DFT results

At the DFT-r2SCAN level, a (001) slab of HfVN₂ (space group No. 59) (15.3 Å film) shows a density of states within about 0.2 eV of the Fermi level of 0.473 states/eV per atom.

At the DFT-PBE level, a (0001) slab of Pt₂Si₃ (space group No. 194) (18.2 Å film) shows a density of states within about 0.2 eV of the Fermi level of 0.317 states/eV per atom.

According to DFT-r2SCAN, Hf₅CN₄ (space group No. 87) has a density of states within about 0.2 eV of the Fermi level of 0.262 states/eV per atom.

According to DFT-r2SCAN, EuFe₂As₂ (space group No. 139) has a density of states within about 0.2 eV of the Fermi level of 0.867 states/eV per atom, a spin polarisation near the Fermi level of -4.18 % and a largest spin moment on one atom of 6.730 μB. As measured, it has an ordered moment of 6.8 μB (for Eu, in the orthorhombic phase that it takes on cooling).

At the PBE+SOC level, a (001)-oriented film of K (about 8 Å thick, with Pb for the outermost K) (remark: doubtful) shows a density of states within about 0.2 eV of the Fermi level of 0.569 states/eV per atom.

According to DFT-PBEsol, a (001) film of MnP (about 9 Å thick, with As for the outermost P) (remark: doubtful: the cells may be in different spin or electronic states, so their differences needn't come from the stated change) has a density of states within about 0.2 eV of the Fermi level of 0.743 states/eV per atom, a spin polarisation near the Fermi level of -12.97 % and a largest spin moment on one atom of 2.088 μB.

According to DFT (LDA), a (010) slab of NbMoAs₂ (space group No. 11) (3.5 Å film) has a density of states within about 0.2 eV of the Fermi level of 1.303 states/eV per atom.

According to RPBE, a (001) slab of FeSi-type AuBe (11.6 Å film) has a density of states within about 0.2 eV of the Fermi level of 0.195 states/eV per atom.